Simulation summary

Ac₂O₃ [P3̄m1], at 8 GPa | HSE06+BSE | n(589 nm) with excitonic effects: 2.221
Bi₂LaO₄Br [P4/mmm], +1.6% uniaxial strain along [100], other dimensions held | DD-r²SCANH | calculated energy gap: 2.53 eV
RhPdYMg [F4̄3m] | r2SCAN | cell volume per atom: 18.1 A^3/atom
InCu₂Mg [P4/mmm] | r2SCAN | cell volume per atom: 15.8 A^3/atom
fluorite ThO₂ | PBEsol | wavenumber of the lowest-lying optical phonon at the Brillouin zone centre (negative if imaginary): 282.9 cm-1 | orientation-averaged phonon thermal conductivity at 300 K: 17.76 W/(m·K) | average lattice thermal conductivity of the isotopically pure crystal at 300 K: 17.78 W/(m·K); vs measured: thermal conductivity = 14 W/(m K) (300 K)
Ti3Mg2 [R-3m], -2.4% biaxial strain in the (0001) plane | r²SCAN+D3(BJ) | net magnetic moment μ: 0.41 μB per atom
TaTi₃N [Pm3̄m] | N12 | wavenumber of the lowest-lying optical phonon at the Brillouin zone centre (negative if imaginary): 166.6 cm-1
In₃SbS₂ [Fmmm] | WC | D(E) averaged from about 0.4 eV below to about 0.4 eV above E_F: 0.320 states/eV per atom
Zn₃Hg₂SSe₄ [R3m], +3.6% biaxial strain in the (11-20) plane | PET-OMAD-S (machine-learned potential) | strain energy per atom: 19.29 meV atom⁻¹ | average in-plane stress (tensile positive): 3.482 GPa
AuPtLa₂ [P4/mmm] | PET-OMat-S (machine-learned potential) | wavenumber of the lowest-lying optical phonon at the Brillouin zone centre (negative if imaginary): 45.96 cm-1
TaNb3Mn2 [Fmm2] | r2SCAN | D(E) averaged from about 0.4 eV below to about 0.4 eV above E_F: 1.012 states/eV per atom | spin polarisation of the electronic states near the Fermi level: -7.02 % | Γ-point frequency of the computational cell's topmost phonon branch: 289.5 cm-1 | maximum site-projected spin moment: 2.187 μ_B | energy of mixing ΔE_mix (reference states: Nb₂Mn and Ta₂Mn, both in space group I4/mcm): 0.810 meV atom⁻¹
IrRuSc₂ [Fm3̄m] | HSE06 | ΔH_f: -1.03 eV per atom
Ca₂STe [R3̄m] | DD-r²SCANH | calculated energy gap: 2.65 eV
tetragonal TiPbO₃, +2% biaxial strain in the (110) plane, other dimensions held | GLLB-SC | calculated minimum vertical band gap: 4.291 eV
Sn₂Ge₃ [Imma] | HSE06 | D(E) averaged from about 0.2 eV below to about 0.2 eV above E_F: 0.026 states/eV per atom
HfTi2N2 [Immm] | PET-MAD-S 1.6 (machine-learned potential) | ΔH_f: -1.70 eV per atom
CuIn [P6₃/mmc] | PET-OMat-S (machine-learned potential) | wavenumber of the lowest-lying optical phonon at the Brillouin zone centre (negative if imaginary): 94.79 cm-1
bcc Na | vdW-DF3-opt1 | D(E) averaged from about 0.2 eV below to about 0.2 eV above E_F: 0.448 states/eV per atom | avg. Fermi velocity v_F: 10.84 10⁵ m/s | isotropically averaged Drude plasma energy: 6.127 eV | direction-averaged ρλ: 13.69 10⁻¹⁶ Ω m²; vs measured: plasma energy = 5.91 eV (from optical plasma edge, core polarisation neglected)
omega-WB₂ | PBEsol | wavenumber of the lowest-lying optical phonon at the Brillouin zone centre (negative if imaginary): 92.48 cm-1
Al₄ZnAs₄S [R3m], on the lattice of ZnGa4As4S | PET-OMat-S (machine-learned potential) (remark: without LO-TO splitting) | highest Γ-point phonon frequency: 430 cm-1
NbTiCN [Pmma] | LDA | D(E) averaged from about 0.2 eV below to about 0.2 eV above E_F: 0.352 states/eV per atom
CuMgO₂ [Cmme] | r²SCAN+D3(BJ) | D(E) averaged from about 0.2 eV below to about 0.2 eV above E_F: 0.253 states/eV per atom
SnAg₂MgSSe₃ [Cm] | PBEsol (remark: without LO-TO splitting) | highest Γ-point phonon frequency: 315 cm-1
Zn₂Au₂Cs₂Te₃Se [Cm] | r2SCAN | hole effective mass m_h* harmonically averaged over directions: 0.617 mₑ | Γ-point frequency of the computational cell's topmost phonon branch: 213.1 cm-1 | energy of mixing ΔE_mix (reference states: CsAuZnSe₂ and CsAuZnTe₂, both in space group Cmme): 3.941 meV atom⁻¹